HSEsol run on rutile IrO2 finished: lattice parameter a = 4.453 angstrom, unit-cell edge length c = 3.125 angstrom [lab value: a = 4.498, c = 3.154 Å (powder, X-ray diffraction peak positions)]
BEEF-vdW run on Heusler Ni2HfGa finished: lattice parameter a = 6.109 angstrom [lab value: a = 6.045 Å (diffraction)]